Computed values

Mg3SSe2 (P3m1), under uniaxial strain of -0.5% in the [11-20] direction
functional: GW (G0W0@PBE)
theoretical minimum direct energy gap: 3.875 eV

α-LiAlO2 (R-3m), +1% uniaxial strain along [0001], other dimensions held
functional: GW (G0W0@PBE)
theoretical minimum direct energy gap: 9.244 eV

ZrS2 (P-3m1), -1.5% biaxial strain in the (0001) plane
functional: HSE06@PBE
theoretical minimum direct energy gap: 2.462 eV

Ga2In5P4As3 (R3m)
functional: r2SCAN meta-GGA
remark: doubtful: the gap is so narrow that the bands may be crossed or inverted
theoretical minimum direct energy gap: 0.058 eV

Ge2O3H2 (R-3), applied [11-20]–[1-100] shear of +0.75%
functional: rev-vdW-DF2
theoretical minimum direct energy gap: 4.506 eV

SnTi2Ca3O9 (Amm2)
functional: PBE0
theoretical minimum direct energy gap: 5.347 eV

HgCd2BeS4 (Pm)
functional: HSE06@PBE
theoretical minimum direct energy gap: 1.884 eV

SnO2 (P6222)
functional: HSE06@PBE
theoretical minimum direct energy gap: 3.709 eV
observed: SnO2 (rutile, P42/mnm): band gap = 3.8 eV (powder, UV-vis-NIR diffuse reflectance)

SnCdCu2Te2S2 (Fmm2), (001)-plane biaxial strain: +3%
functional: HSE06+D3(BJ)-ATM
theoretical minimum direct energy gap: 0.528 eV

AgScRb2Br6 (Fm-3m), (111)-plane biaxial strain: +4.5%
functional: HSE06 hybrid DFT
theoretical minimum direct energy gap: 4.179 eV

V2O5 (P-1), (100)-plane biaxial strain: +1%
functional: HSE06 hybrid DFT
theoretical minimum direct energy gap: 3.206 eV
observed: unstrained V2O5 (Pmmn): smallest direct gap = 2.3 eV (powder, diffuse reflectance)

NaC (I4_1/acd)
functional: PBE0@PBE
theoretical minimum direct energy gap: 5.498 eV